Simulation summary

formula	space group	case	method	remark	result	expt.
monoclinic In2Sc2Sb3F3	C2	-	LAK	-	calculated E_gap 0.00 eV	-
rhombohedral ordered ScTe0.5S0.5	R-3m	-	r²SCAN	-	volume per atom 21.4 Å³ per atom	-
orthorhombic silver oxide	Imma	-	r²SCAN	-	formation energy from the elements -0.10 eV/atom	Ag2O (Pn-3m): formation enthalpy = -31 kJ/mol (298 K, Kubaschewski thermochemical tables)
triclinic C10H4O2S4	P-1	-	mBEEF	-	calculated E_g (direct) 1.337 eV	-
InAlNSb	P21/m	-	PET-OMat-S (machine-learned potential)	-	G_H 33.22 GPa; Hill-averaged Young's modulus 82.22 GPa; VRH Poisson's ratio 0.237; polycrystalline longitudinal sound velocity 4.115 km s⁻¹; speed of sound (shear waves, polycrystal) 2.414 km s⁻¹; Θ_D (elastic) 292.5 K	-
In6As5Sb	P3m1	-	LDA	-	formation energy from the elements -0.18 eV/atom	-
hexagonal TiNb4C3	P6_3/mmc	at 16 GPa	r²SCAN	-	volume strain ε_V -6.246 %	-
cubic niobium disulfide	Pa-3	-	GFN1-xTB (tight binding)	doubtful: this method may have relaxed the cell to another structure than the given one	bulk modulus K 74 GPa	NbS2 (phase not stated): bulk modulus = 57 GPa